Simulation summary

compound & space group & system & theory & remark & result & expt. \\
\hline
K₂SCl₄ & I4/mmm & - & LAK & - & formation energy -1.4 eV atom⁻¹ & - \\
NaGeP & P6₃mc & - & PBEsol & - & static relative permittivity 15 & - \\
CsSiSe₃ & P1̄ & - & PET-MAD-S 1.6+D3(BJ) (machine-learned potential) & without LO-TO splitting & maximum zone-center phonon frequency (no LO-TO splitting) 482 1/cm & - \\
Hf₃CO₂ & Immm & (001) plane strained biaxially by -1% & CHGNet 0.3.0 (machine-learned potential) & - & strain energy E_s 2.696 meV per atom; mean biaxial stress (tension positive) -3.497 GPa & - \\
Ti₂S₃ & R3̄m & - & SCAN & doubtful: it includes the strain energy of another functional's geometry & formation energy -1.5 eV atom⁻¹ & - \\
Cu₂ZnPbSe₄ & I4̄2m & - & r²SCAN+rVV10 & doubtful: it includes the strain energy of another functional's geometry & formation energy -0.4 eV atom⁻¹ & - \\
AlGaSb2O8 & P2 & -1% biaxial strain in the (001) plane & PBEsol & - & mean atomic volume 10 Å3/atom & - \\
Ca₂CuGa & Fm3̄m & - & PET-OMat-S (machine-learned potential) & - & mean atomic volume 24 Å3/atom & - \\
TaW₂Mo & Pm & - & HSE06 & - & electronic density of states near the Fermi level (within about 0.2 eV) 0.304 states/eV per atom; mean Fermi velocity ⟨v_F⟩ 7.900 10⁵ m/s & - \\
Co₄ZrTaSi₄ & Cmmm & +1.6% biaxial strain in (001), no Poisson relaxation & HSE06 & - & computed energy gap 0.0 eV & - \\
NbRu & Cmmm & - & r2SCAN & - & mean atomic volume 16 Å3/atom & NbRu (P4/mmm): volume = 15.88 Å³/atom (diffraction) \\
Mg₈SeTe₇ & P3m1 & - & HSE06 & - & computed energy gap 2.9 eV & - \\
ScC₃O₆H₃ & R3m & in the YC₃O₆H₃ lattice & PBEsol & - & lowest ω_opt(Γ) (< 0 if imaginary) 134.3 1/cm; ⟨ε_∞⟩ 3.510; direction-averaged n(0) 1.874; double refraction (n_e − n_o) -0.110 & - \\
Ba₂HfS₂Se₂ & I4/mmm & (001) plane strained biaxially by +2.4% & rVV10+SOC & - & strain energy E_s 13.13 meV per atom; mean biaxial stress (tension positive) 2.826 GPa & - \\
PdNiSn₄ & P4/mmm & - & r2SCAN & - & formation energy -0.2 eV atom⁻¹ & - \\
hexagonal close-packed Rh & - & 12 GPa & PBEsol+SOC & - & electronic density of states near the Fermi level (within about 0.2 eV) 1.555 states/eV per atom & - \\